{"formula": "GePb2O6", "sg": "C222, orthorhombic", "xc": "PBE", "cell volume per atom [Å³/atom]": 22.8}
{"formula": "InGa6AlN8", "sg": "Cm, monoclinic", "case": "-1.5% [100] uniaxial strain", "xc": "PBEsol", "cell volume per atom [Å³/atom]": 11.6}
{"formula": "CuInBr4", "sg": "C2/m, monoclinic", "xc": "PBE+D3(BJ)", "cell volume per atom [Å³/atom]": 26.8}
{"formula": "Li2TaNbO6", "sg": "R3, rhombohedral", "case": "+1.5% [1-100] uniaxial strain", "xc": "PET-OMAD-S+D3(BJ) (machine-learned potential)", "cell volume per atom [Å³/atom]": 10.3}
{"formula": "Sr2HfZrO6", "sg": "I4/m", "xc": "SevenNet-l3i5 (machine-learned potential)", "cell volume per atom [Å³/atom]": 14.2}
{"formula": "stannite CZTS", "expt.": "Cu2ZnSnS4 (I-4): volume 20.02 Å³/atom (293 K, diffraction)", "xc": "PBE", "cell volume per atom [Å³/atom]": 20.4}
{"formula": "cubic Ag2O", "sg": "Pn-3m", "expt.": "volume 17.50 Å³/atom (diffraction)", "xc": "MACE-MPA-0+D3(BJ) (machine-learned potential)", "cell volume per atom [Å³/atom]": 18.1}
{"formula": "Sr2HfTiO6", "sg": "P4/mmm", "case": "-2% uniaxial strain along [100]", "xc": "SevenNet-0 (machine-learned potential)", "cell volume per atom [Å³/atom]": 13.1}
{"formula": "B31 nickel monosilicide", "case": "-1% biaxial strain parallel to (001)", "expt.": "unstrained NiSi (Pnma): volume 12.09 Å³/atom (diffraction)", "xc": "PBE", "cell volume per atom [Å³/atom]": 12.1}
{"formula": "beta-nickel monoaluminide", "case": "at a pressure of 5 GPa", "expt.": "NiAl (Pm-3m) at ambient pressure: volume 11.96 Å³/atom (diffraction)", "xc": "SCAN", "cell volume per atom [Å³/atom]": 11.3}
{"formula": "Ba2ZrTiO6", "sg": "Fm-3m", "case": "started as R3m", "xc": "SevenNet-0 (machine-learned potential)", "cell volume per atom [Å³/atom]": 14.2}
{"formula": "TiTaW2Mo4", "sg": "R-3m, rhombohedral", "case": "+0.5% biaxial strain parallel to (0001)", "xc": "EAM (force field)", "cell volume per atom [Å³/atom]": 16.3}
{"formula": "CdZnSeTe", "sg": "P3m1, trigonal", "case": "-4.5% [1-100] uniaxial strain", "xc": "PBE", "cell volume per atom [Å³/atom]": 28.9}
{"formula": "SnPbSeTe", "sg": "Pmm2, orthorhombic", "xc": "PBE", "cell volume per atom [Å³/atom]": 32.5}
{"formula": "CdBe4S5", "sg": "R3m", "xc": "PET-OMAD-S (machine-learned potential)", "cell volume per atom [Å³/atom]": 16.0}
{"formula": "Ta2NbSi6", "sg": "C222", "case": "+3% biaxial strain in the (001) plane", "xc": "r2SCAN", "cell volume per atom [Å³/atom]": 15.2}
{"formula": "T-La2CuO4", "sg": "I4/mmm", "case": "+1.2% biaxial strain in the (110) plane", "expt.": "unstrained La2CuO4 (Cmce): volume 13.58 Å³/atom (diffraction)", "xc": "PET-MAD-S 1.6 (machine-learned potential)", "cell volume per atom [Å³/atom]": 13.5}
{"formula": "CsBiZr2O6", "sg": "P4/mmm, tetragonal", "xc": "PBE", "cell volume per atom [Å³/atom]": 14.8}
{"formula": "rock-salt europium sulfide", "case": "-0.8% [111] uniaxial strain", "expt.": "unstrained EuS (Fm-3m): volume 26.58 Å³/atom (diffraction)", "xc": "PBE", "cell volume per atom [Å³/atom]": 24.7}
{"formula": "Pb2TiSnO6", "sg": "Pmm2", "case": "-0.75% biaxial strain in the (001) plane", "xc": "SevenNet-l3i5 (machine-learned potential)", "cell volume per atom [Å³/atom]": 13.9}
{"formula": "L12 Fe3Pt", "sg": "Pm-3m, cubic", "case": "+2% biaxial strain parallel to (001)", "expt.": "unstrained Fe3Pt (Pm-3m): volume 14.49 Å³/atom (diffraction)", "xc": "EAM (force field)", "cell volume per atom [Å³/atom]": 11.8}
{"formula": "NaBaHfBiO6", "sg": "I-4m2, tetragonal", "xc": "PBE", "cell volume per atom [Å³/atom]": 14.6}
{"formula": "CuPt-ordered In2PAs", "sg": "R3m", "case": "+3% biaxial strain in the (0001) plane", "xc": "GFN1-xTB (tight binding)", "cell volume per atom [Å³/atom]": 28.2}
{"formula": "Co2PtNiSi4", "sg": "Pm", "case": "-3% biaxial strain in the (001) plane", "xc": "PBEsol", "cell volume per atom [Å³/atom]": 12.0}
{"formula": "AlNbN2Br2", "sg": "Pm", "case": "+1% biaxial strain in the (100) plane", "xc": "MACE-MPA-0+D3(BJ) (machine-learned potential)", "remark": "doubtful: it relaxed to a cell whose proportions differ from the given one's by over 8%", "cell volume per atom [Å³/atom]": 19.1}
{"formula": "ZnSiAsSb", "sg": "R3m, rhombohedral", "case": "+1% biaxial strain parallel to (0001)", "xc": "PBE", "cell volume per atom [Å³/atom]": 26.0}
{"formula": "rock-salt BaTe", "sg": "Fm-3m", "expt.": "volume 42.62 Å³/atom (diffraction)", "xc": "PBE", "cell volume per atom [Å³/atom]": 44.1}
{"formula": "SnGeSSe3", "sg": "P3m1, trigonal", "xc": "revPBE+D3(BJ)", "remark": "doubtful: it relaxed to a cell whose proportions differ from the given one's by over 8%", "cell volume per atom [Å³/atom]": 22.5}
{"formula": "Ta2WCo9", "sg": "R3m, rhombohedral", "case": "+0.75% [11-20] uniaxial strain", "xc": "PET-OMat-S (machine-learned potential)", "cell volume per atom [Å³/atom]": 11.9}
{"formula": "In3GaAs2Sb2", "sg": "R3m, rhombohedral", "xc": "LDA", "cell volume per atom [Å³/atom]": 29.4}
{"formula": "AlGa2SbAs2", "sg": "P3m1, trigonal", "case": "+3% biaxial strain parallel to (10-10)", "xc": "PET-MAD-S 1.6 (machine-learned potential)", "cell volume per atom [Å³/atom]": 25.9}
{"formula": "CdZnPt2F12", "sg": "P-1, triclinic", "case": "-3% biaxial strain parallel to (001)", "xc": "SevenNet-0+D3(BJ) (machine-learned potential)", "cell volume per atom [Å³/atom]": 13.0}